Computed values

## cubic HfNiZn2 (space group #216), using the HfPdZn2 cell parameters
DFT-LDA results
remark: doubtful: differences from other cells or methods may come from unequal k-meshes, smearings or other settings
lowest optical phonon at the zone centre (negative if imaginary): 109.9 cm⁻¹

## Pd3MgCu2 (space group P-3m1), on the lattice of Pd3AgCu2
GGA-PBEsol results
resistivity at 300 K: 3.5 μΩ cm

## monoclinic LuB (space group #11)
r²SCAN results
volume: 16.5 Å³/atom

## rhombohedral TiO2 (titania) (space group #160)
HSE06+D3(BJ) results
computed band gap: 1.86 eV
measured: TiO2 (TiO2(B)): band gap = 3.0 eV (n-type)

## tetragonal Zn2InPN4 (space group #82), using the Zn2GaPN4 cell parameters
optB86b-vdW+U results
computed band gap: 2.19 eV

## monoclinic Lu2ZrO5 (space group #15)
GGA-PBEsol results
electron effective mass: 1.82 m_e

## tetragonal Mg2Ru2P (space group #127)
GGA-PBEsol results
volume: 15.5 Å³/atom

## tetragonal ordered Zr4Al0.5Ga0.5 (space group #83)
TM results
formation energy: -0.20 eV/atom

## SrYAl3Ga (space group R3m)
r2SCAN+D3(BJ) results
density of states within about 0.4 eV of the Fermi level: 0.479 states/eV per atom
energy of mixing from SrYAl4 and SrYGa4 in the F-43m structure: -8.108 meV/atom

## orthorhombic BaNi2P4
AM05 results
density of states within about 0.2 eV of the Fermi level: 0.329 states/eV per atom

## rhombohedral Cd3SnSeTe3 (space group #160), using the Cd3ZnSeTe3 cell parameters
r²SCAN results
lowest optical phonon at the zone centre (negative if imaginary): -32.98 cm⁻¹

## trigonal ZnZr (space group #164)
PET-OMat-S (machine-learned potential) results
volume: 20.1 Å³/atom
measured: ZnZr (Pm-3m): volume = 18.56 Å³/atom (diffraction)

## hexagonal Zr6RuAlC4 (space group #187)
PET-MAD-S 1.6 (machine-learned potential) results
shear modulus (Hill average): 100.4 GPa
Young's modulus (Hill average): 248.4 GPa
elastic constant C11: 313.0 GPa
elastic constant C12: 78.64 GPa
elastic constant C13: 84.62 GPa
elastic constant C33: 293.7 GPa

## rhombohedral MgSn4Se5 (space group #166), +1% equibiaxial strain in (0001)
HSE results
volume: 26.3 Å³/atom

## monoclinic Li2PtO3 (lithium platinate) (space group #12), 10 GPa
GGA-PBEsol results
lowest optical phonon at the zone centre (negative if imaginary): 159.4 cm⁻¹
mean electronic relative permittivity: 5.507
long-wavelength refractive index (mean over directions): 2.347

## CdB2GeO6 (space group R-3)
GW (G₀W₀@r2SCAN) results
computed band gap: 6.03 eV

## GeCl4 (space group C2/c), at 3 GPa
r2SCAN+D3(BJ) results
lattice constant a: 10.91 Å
lattice constant b: 4.932 Å
lattice constant c: 9.771 Å
density: 3.030 g/cm³
mean distance to the nearest neighbour: 2.107 Å
mean distance from the Ge site to its 4 nearest neighbours: 2.108 Å

## tetragonal Cr2Mn3Al (space group #123)
r²SCAN results
volume: 11.2 Å³/atom

## NaCl-type magnesium selenide, 1.5 GPa
r²SCAN results
mean lattice thermal conductivity at 300 K: 14.26 W/(m K)
mean lattice thermal conductivity at 300 K with a single isotope of each element: 14.79 W/(m K)

## orthorhombic Cu2MnGeS2Te2 (space group #42)
r²SCAN results
lowest optical phonon at the zone centre (negative if imaginary): 49.59 cm⁻¹

## monoclinic K2ZnPbO4 (space group #10)
GGA-PBEsol results
formation energy: -1.30 eV/atom

## tetragonal TaIr3Al2 (space group #123)
HSE results
density of states within about 0.4 eV of the Fermi level: 0.243 states/eV per atom

## monoclinic ordered TlHf0.5Zr0.5S2Cl (space group #6)
GGA-PBEsol results
volume: 25.6 Å³/atom

## monoclinic Cu2ZnI3Cl (space group #8)
HSE results
electron effective mass: 0.27 m_e